MnNiSi (Pnma, no. 62) by DFT-PBEsol → ΔH_f -0.53 eV atom⁻¹
indium orthoniobate (InNbO4) (Cmmm, no. 65), +2% isotropic strain within the (001) plane by DFT-PBEsol → atomic volume 12.7 A^3/atom [experiment: unstrained InNbO4 (P2/c): volume 11.96 Å³/atom (diffraction)]
lithium chloride (LiCl) (F-43m, no. 216) by optB86b-vdW → energy relative to the rock-salt phase 19.58 meV/atom
B2 LaMg (Pm-3m) by DFT-PBE → elastic stiffness coefficient c44 35.69 GPa, isotropic Poisson ratio (VRH) 0.254, isotropic aggregate V_P 3.768 km s⁻¹, transverse sound velocity v_t of the polycrystalline aggregate 2.163 km s⁻¹, Debye temperature from elastic constants 227.3 K
calcium titanium trioxide (CaTiO3) (R3m, no. 160), in the SrTiO3 lattice by DFT-PBEsol → theoretical E_g 2.33 eV [experiment: unstrained CaTiO3 (Pnma): band gap 3.5 eV (powder)]
defect chalcopyrite CdGa2Te4 (I-4) by PBE+D3(BJ) → theoretical E_g (direct) 1.204 eV
GaTe (R3m) by DFT (LDA) → atomic volume 29.2 A^3/atom [experiment: GaTe (C2/m): volume 29.94 Å³/atom (diffraction)]
2H-niobium(IV) sulfide by r²SCAN+rVV10 → density of electronic states g(E) within roughly 0.2 eV on either side of the Fermi level 0.891 states/eV per atom
Mn3HgSeSTe2 (P3m1, no. 156) by MACE-MPA-0 (machine-learned potential) → elastic stiffness coefficient c44 11.00 GPa
Sn3P4 (P6_3/m, no. 176) by DFT-r2SCAN → atomic volume 29.5 A^3/atom
Ni2GaAl (P4/mmm, no. 123), +1% isotropic strain within the (110) plane by DFT (LDA) → atomic volume 11.5 A^3/atom
Ni6GaAl (P4/mmm), at 1.5 GPa by DFT-PBEsol → theoretical E_g 0.00 eV